Simulation summary

formula; space group; system; method; remark; result; experimental value
Sn4PbTe5; C2/m, #12; -; HSE03; -; theoretical VBM–CBM gap 0.3 eV; -
PtMgLiSb; F-43m, #216; -; MACE-MPA-0 (machine-learned potential); -; formation energy -0.6 eV per atom; -
VPbO3; Pnma, #62; lattice parameters set to CaVO3 values; DFT-PBEsol; doubtful; density of electronic states g(E) within roughly 0.4 eV on either side of the Fermi level 0.348 states/eV per atom; -
ZnAuAgSiS4; I-4, #82; -; DFT-PBEsol; -; atomic volume 20 Å3/atom; -
Pd7Mn; I4/mmm, #139; -; PBEsol+DMFT; -; "largest paramagnetic-state d-shell local moment at long times 4.207 μB; largest equal-time local magnetic moment of any d shell 4.275 μB"; -
Ag7Pt3; C2/m, #12; under biaxial strain of -0.75% in the (001) plane; DFT-r2SCAN; -; "density of electronic states g(E) within roughly 0.2 eV on either side of the Fermi level 0.342 states/eV per atom; strain energy 1.070 meV/atom; average in-plane stress (σ_xx + σ_yy)/2 (tensile > 0) -1.334 GPa"; -
CuPt4Ni3; P4/mmm, #123; [001] axis strained by +3%, remaining dimensions unchanged; DFT-HSE06; -; "density of electronic states g(E) within roughly 0.2 eV on either side of the Fermi level 0.344 states/eV per atom; spin polarization around the Fermi energy -28.95 %; largest local magnetic moment (spin contribution) 1.355 μB"; -
NaBrF2; R-3m; -; DFT-HSE06; -; "theoretical minimum direct band gap 3.334 eV; median photon energy hν for optical transitions 10.93 eV"; -
NaCl-type neptunium monosulfide; -; under biaxial strain of +2.4% in the (001) plane, other dimensions fixed; DFT-PBEsol; -; "density of electronic states g(E) within roughly 0.2 eV on either side of the Fermi level 3.163 states/eV per atom; mean Fermi speed 1.113 10⁵ m/s; spin polarization around the Fermi energy 79.36 %; largest local magnetic moment (spin contribution) 3.689 μB; average in-plane stress (σ_xx + σ_yy)/2 (tensile > 0) 6.532 GPa"; unstrained NpS (Fm-3m): ordered moment 0.9 μB (for Np)
SbS2; C2/m, #12; under biaxial strain of +3% in the (001) plane; TASK; -; m_h* (harmonic average over directions) 0.392 m₀; -
MoZrSi2C4; P3m1, #156; P3m1 configuration, 20% heteroatomic pairs; PET-MAD-S 1.6 (machine-learned potential); -; total energy minus that of the P3m1 configuration in which 40% of pairs are unlike -99.86 meV/atom; -
InAlAg2S2Te2; C2, #5; -; DFT-r2SCAN; doubtful; m_h* (harmonic average over directions) 0.315 m₀; -
As4SiS8; F-43m, #216; at 4.5 GPa; DFT-r2SCAN; -; "m_h* (harmonic average over directions) 0.553 m₀; median photon energy hν for optical transitions 3.988 eV"; -
SnMnSe4; P2/m, #10; up-up-down-down antiferromagnetic order; r²SCAN+rVV10; -; total magnetic moment per atom 0.0 μB per atom; -
Li2MgSiS4; I-4; -2% biaxial strain in the (001) plane; B1WC; -; theoretical VBM–CBM gap 4.5 eV; -
magnesium sulfide; P3m1, #156; -; GW (G0W0 from r²SCAN); -; theoretical VBM–CBM gap 5.3 eV; -
PdBaC2O6; R-3m, #166; -; MACE-MPA-0 (machine-learned potential); -; atomic volume 14 Å3/atom; -
Mg6FeGe2; P-62m, #189; -; DFT-r2SCAN; doubtful: the run may have ended in a false, metastable or unconverged electronic or spin state; "density of electronic states g(E) within roughly 0.2 eV on either side of the Fermi level 0.421 states/eV per atom; spin polarization around the Fermi energy -23.94 %; largest local magnetic moment (spin contribution) 2.684 μB"; -
La2Sr3BaO6; C2, #5; -; DFT-PBEsol; -; formation energy -2.8 eV per atom; -
Sn3Y5N8; R-3m, #166; -; BLYP; -; density of electronic states g(E) within roughly 0.4 eV on either side of the Fermi level 0.426 states/eV per atom; -
Al2MgGeO6; P-3m1, #164; under biaxial strain of -2.4% in the (0001) plane; r²SCANh; -; theoretical minimum direct band gap 2.128 eV; -
SnNiCu2; P4/nmm, #129; -; vdW-DF-C09; doubtful: it relaxed to a cell whose proportions differ from the given one's by over 8%; formation energy 0.0 eV per atom; SnNiCu2 (alloy, Fm-3m): formation enthalpy -56.39 kJ/mol (298 K, tin solution drop calorimetry)
Na2Te5; C2/m; -; PET-MAD-S 1.6 (machine-learned potential); -; lowest zone-centre optic mode frequency (negative when imaginary) 14.42 cm^-1; -
Co3Ag4Cu; P2/m; +1% biaxial strain in the (001) plane; DFT-PBEsol; -; "a 4.781 angstrom; lattice parameter b 2.675 angstrom; c-axis length 8.747 angstrom; mass density 9.989 g cm⁻³; mean NN distance 2.571 angstrom; distance from cobalt to the closest atom in its first coordination shell 2.457 angstrom"; -
TiNi4Au; F-43m; at 7.5 GPa; DFT-r2SCAN; -; atomic volume 12 Å3/atom; -
Sr2AlNbO6; Fm-3m; -3% biaxial strain in the (001) plane; LAK; -; theoretical VBM–CBM gap 3.6 eV; -
lead metastannate; I4/mcm, #140; under biaxial strain of -1.5% in the (001) plane; DFT-PBEsol; -; theoretical minimum direct band gap 2.333 eV; unstrained PbSnO3 (Fd-3m): band gap 2.8 eV (powder, UV-vis diffuse reflectance)
Sn2NiCo6Si2; P3m1, #156; -; DFT-PBEsol; -; theoretical VBM–CBM gap 0.0 eV; -
AuMgCl3; R-3, #148; -; PET-OMAD-S (machine-learned potential); -; formation energy -1.1 eV per atom; -
WSSe; Cm, #8; -; r²SCAN+D3(BJ); -; atomic volume 19 Å3/atom; -
PtMoTe4; P-6m2, #187; -; r²SCAN+rVV10; -; atomic volume 26 Å3/atom; -
GaPt6Ta; P4/mmm, #123; -; DFT-PBEsol; -; lowest zone-centre optic mode frequency (negative when imaginary) 78.73 cm^-1; -